At the r2SCAN+rVV10 level, ScMnCo [Amm2, orthorhombic] (biaxially strained by +1% in the (100) plane) shows a near-Fermi-level density of states (DOS, window half-width ≈ 0.4 eV) of 0.806 states/eV per atom, a spin polarization P close to the Fermi level of -19.94 % and a largest atomic spin magnetic moment of 2.986 Bohr magnetons.
According to MACE-MPA-0+D3(BJ) (machine-learned potential), MoSSe [P-6m2] (+2% biaxial strain in the (0001) plane) has a lowest q = 0 optical phonon frequency ν<sub>opt</sub> (minus sign if imaginary) of 20.35 cm⁻¹.
At the HSEsol level, Zn<sub>2</sub>SeTe [R3m, rhombohedral] shows a calculated lowest direct band-gap energy E<sub>dir</sub> of 1.308 eV. Measurements on ZnSe0.5Te0.5 (alloy, F-43m) find a band gap of 2.3 eV.
At the SevenNet-l3i5 (machine-learned potential) level, Sr2Co5Cd5 [P-6m2] shows an elastic constant C<sub>44</sub> of 20.58 GPa.
According to PET-MAD-S 1.6 (machine-learned potential), Ge<sub>2</sub>BiSb<sub>3</sub>Se<sub>8</sub> [C222, orthorhombic] has a lowest q = 0 optical phonon frequency ν<sub>opt</sub> (minus sign if imaginary) of -144.6 cm⁻¹.
At the DFT (r2SCAN) level, HgZnSTe [Pmm2] shows a volume per atom of 26.9 Å3/atom.
According to DFT-PBE, zinc-blende InSb [F-43m] (+2% biaxial strain in the (111) plane, other dimensions held) (remark: without LO-TO splitting) has a top zone-centre optical mode of 159 cm⁻¹. Measurements on unstrained InSb (zinc blende, F-43m) find a highest zone-centre phonon of 180 cm⁻¹ (Raman spectroscopy).
At the PW91 level, α-cobalt metal [P6<sub>3</sub>/mmc, hexagonal] (biaxially strained by +1.6% in the (0001) plane) (remark: doubtful) shows an average electron speed at the Fermi level of 3.290 10⁵ m/s and a strain-induced change in total energy of 7.839 meV atom⁻¹.
At the PET-OMat-S (machine-learned potential) level, α-Ti [P63/mmc] shows a volume per atom of 17.3 Å3/atom. Experimentally, Ti (P63/mmc) has a volume of 17.66 Å³/atom (diffraction).
According to DFT-PBEsol, Ga3AlO6 [Cm] has a volume per atom of 10.3 Å3/atom.
At the HSE06@PBE level, Bi2O2Se [I4/mmm] (+3.6% biaxial strain in the (110) plane, other dimensions held) shows a calculated band-gap energy of 0.96 eV.
At the DFT (LDA) level, InGaN<sub>2</sub> [P3m1, trigonal] shows a formation energy of -0.43 eV atom⁻¹.
At the r2SCAN+rVV10 level, RuCrCN [P6<sub>3</sub>mc, hexagonal] shows a near-Fermi-level density of states (DOS, window half-width ≈ 0.2 eV) of 0.666 states/eV per atom.
According to DFT-PBE, a 2D form of Pt<sub>2</sub>SSe<sub>3</sub> (biaxial strain ε<sub>∥</sub> = +2.4%) has a strain-induced change in total energy of 13.09 meV atom⁻¹ and an average in-plane stress (tensile positive) of 2.135 N/m.
According to DFT-PBE, IrRhCo<sub>8</sub> [P3m1, trigonal] (biaxially strained by +0.75% in the (0001) plane) has a near-Fermi-level density of states (DOS, window half-width ≈ 0.2 eV) of 1.084 states/eV per atom, a spin polarization P close to the Fermi level of -35.11 %, a largest atomic spin magnetic moment of 1.817 Bohr magnetons, a strain-induced change in total energy of 1.841 meV atom⁻¹ and a mean in-plane normal stress in the tension-positive convention of 3.483 GPa.
According to TPSS, tetragonal Ba1 Hf2 O6 Sr1 [P4/mmm, #123] (4.5 GPa) (remark: doubtful) has a harmonic mean of the directional hole effective masses of 1.255 m_e.
According to LDA+U, Cu<sub>2</sub>SnHfO<sub>4</sub> [Cm, monoclinic] has a calculated band-gap energy of 0.00 eV.
According to DFT-PBE, Hf<sub>3</sub>Ti<sub>2</sub>N<sub>5</sub> [R-3m, rhombohedral] has a near-Fermi-level density of states (DOS, window half-width ≈ 0.2 eV) of 0.359 states/eV per atom.
At the hybrid DFT (HSE06) level, a 2D form of Sn<sub>2</sub>Ge<sub>2</sub>P<sub>2</sub>IBr (biaxial strain ε<sub>∥</sub> = -0.75%) shows a calculated band-gap energy of 1.31 eV.
At the DFT (r2SCAN) level, Mo2SiGe3 [Pm] (at 5 GPa) shows a near-Fermi-level density of states (DOS, window half-width ≈ 0.4 eV) of 0.109 states/eV per atom.
At the SevenNet-0 (machine-learned potential) level, Pb2ZrNbO6 [P4/mmm] (+2% biaxial strain in the (001) plane, other dimensions held) shows a strain-induced change in total energy of 12.79 meV atom⁻¹ and a mean in-plane normal stress in the tension-positive convention of 6.727 GPa.
According to DFT-PBEsol, 2H-SiC [P63mc] (+3.38% shear strain between [0001] and [1-100]) has a static ε<sub>r</sub> of 10.7. Measurements on unstrained SiC (4H, P63mc) find a static permittivity of 10 (300 K).
According to DFT (r2SCAN), lithium gallium sulfide [Amm2, orthorhombic] has a volume per atom of 19.2 Å3/atom. Experimentally, LiGaS2 (Pna21) has a volume of 20.01 Å³/atom (diffraction).
At the DFT (r2SCAN) level, W<sub>3</sub>Mo<sub>5</sub>N<sub>8</sub> [Cm, monoclinic] (biaxially strained by +2% in the (001) plane) shows a volume per atom of 10.4 Å3/atom.